Calculated properties

## Pt2Pd2Se6TeS [P1]
DFT-r2SCAN results
remark: doubtful: it includes the strain energy of another functional's geometry
enthalpy of formation: -0.31 eV/atom

## In3Al2P2As3 [R3m]
DFT-r2SCAN results
conduction-band effective mass: 0.09 mₑ

## BaSrCuO3 [Imm2], (010) slab, 8.1 Å thick film
DFT (LDA) results
electron affinity χ: 2.66 eV

## SrCd2As2 [P-3m1], (10-11) slab, 3.4 Å thick film
HSE06@PBE results
electron affinity χ: 2.86 eV

## Li2AgGe [Fm-3m]
PET-OMat-S (machine-learned potential) results
volume per atom: 15.3 Å3/atom
observed: Li2AgGe (R-3m): volume 15.20 Å³/atom (150 K, diffraction)

## ordered Hf0.5Zr0.5N [P-6m2]
DFT-PBE results
remark: doubtful: it includes the strain energy of another functional's geometry
enthalpy of formation: -1.71 eV/atom

## Mg3CdO4 [Pm-3m], neutral Mg-on-Cd antisite, 32-atom cell, from the pure elements
DFT-r2SCAN results
remark: doubtful: it includes the strain energy of another functional's geometry
defect formation energy: -4.77 eV

## WRuN [P4/nmm]
PET-OMAD-S (machine-learned potential) results
K0: 326 GPa

## MgTe [P6_3mc], (10-10) slab, 11.8 Å thick film
HSE06@PBE results
calculated direct gap Eg,dir: 2.766 eV
observed: bulk MgTe (zincblende, F-43m): band gap 3.4 eV (direct, low temperature)

## Be2Ge2AsP3 [Pm]
DFT-PBE results
BeGeAs2–BeGeP2 mixing energy (R3m endmembers as reference): 2.089 meV atom⁻¹

## orthorhombic SnSe [Pnma], 2D sheet, 3 monolayers
DFT-HSE06 results
remark: doubtful
calculated bandgap: 1.26 eV
observed: SnSe (alpha phase monolayer, staggered black-phosphorus type, Pnma): band gap 2.12 eV (monolayer, film, 4.2 K, scanning tunneling spectroscopy)

## ScAlO3 [R3c]
DFT-PBE results
lattice parameter a: 5.111 Å
cell length c: 13.32 Å

## ordered In0.6Al0.4As [Imm2], (100) slab, 4.2 Å thick film
PBE+D3 results
calculated direct gap Eg,dir: 1.732 eV

## ordered Hf0.5Zr0.5O2 [P2_1], (001) slab, 15.8 Å thick film
DFT-PBE results
surface energy σ: 2.02 J/m2

## cubic BP, (110) slab, 6.4 Å thick film
DFT-PBEsol results
electron affinity χ: 5.22 eV

## ordered Ta0.5Nb0.5C [P-6m2]
PW91 results
calculated bandgap: 0.00 eV

## Ti4CN3 [R-3m]
DFT-PBE results
enthalpy of formation: -1.55 eV/atom

## ordered GaSe0.75S0.25 [P3m1], substitutional C on the Ga site (site 4 of 4), biaxial ε∥ = +2% on (0001), doping level 1/16
PBE+D3(BJ) results
remark: doubtful: the moment doesn't fit the electron count, so bands are partly filled on this k-mesh
net spin magnetisation per cell: 0.556 μ_B
maximum spin magnetic moment on a single atom: 0.060 μ_B

## Cs6Cl5Br [Cmmm], substitutional Se on the Cl site (site 2 of 3), 10% Se doping
DFT-HSE06 results
calculated widest DOS gap near the Fermi level EF: 3.474 eV
calculated electronic gap between occupied and empty levels: 1.525 eV
net spin magnetisation per cell: 1 μ_B
maximum spin magnetic moment on a single atom: 0.515 μ_B

## InGaSSe [R3m], 2D sheet, 4 monolayers
PET-OMAD-S+D3(BJ) (machine-learned potential) results
cleavage energy: 0.50 J/m2

## CrOCl, substitutional Se on the Cl site in a sheet, 12.5% Se doping
DFT (LDA) results
remark: doubtful
electron affinity χ: 5.52 eV

## D019 Mg0.25Cd0.75, (0001) slab, 7.6 Å thick film
DFT-r2SCAN results
vacuum work function: 4.10 eV

## HfTaSi2 [R-3m]
MACE-MPA-0 (machine-learned potential) results
remark: without LO-TO splitting
highest Γ-point phonon frequency: 342 1/cm

## Heusler Ni2MnSn [Fm-3m], (110) slab, 8.4 Å thick film
DFT-PBEsol results
electronic DOS in a window of about ±0.2 eV centered on the Fermi energy: 0.635 states/eV per atom
spin polarisation of the electronic states near the Fermi level: -29.29 %
maximum spin magnetic moment on a single atom: 3.794 μ_B

## In3GaSe3S [Cm]
rev-vdW-DF2 results
orientationally averaged effective hole mass (harmonic average): 0.197 mₑ

## BiTaTe4 [Pmn21], (100) surface, 7.8 Å film
DFT-PBEsol results
⟨dNN⟩: 2.707 Å
film thickness measured between the outermost atomic centers: 7.740 Å
minimum atomic pair distance r_min: 2.586 Å

## Lu2CdS4 [Fd-3m], neutral Lu vacancy, 28-atom cell, from the pure elements
PET-OMat-S (machine-learned potential) results
defect formation energy: 9.07 eV

## NaBi [P4/mmm], (110) surface, 9.6 Å film
DFT-PBEsol results
⟨dNN⟩: 3.251 Å
film thickness measured between the outermost atomic centers: 7.647 Å
minimum atomic pair distance r_min: 3.157 Å

## BeGeAs2 [R3m], (11-20) slab, 7.6 Å thick film
revPBE results
calculated bandgap: 0.28 eV

## layered LiTiO2 [R-3m], (11-20) surface, 8.6 Å film
DFT-r2SCAN results
surface energy σ: 1.67 J/m2

## AgAl [P-6m2], (11-20) slab, 7.4 Å thick film
PET-OMat-S (machine-learned potential) results
surface energy σ: 0.83 J/m2

## alumotantite (AlTaO4), (010) slab, 11.3 Å thick film
PBE0@PBE results
calculated direct gap Eg,dir: 6.133 eV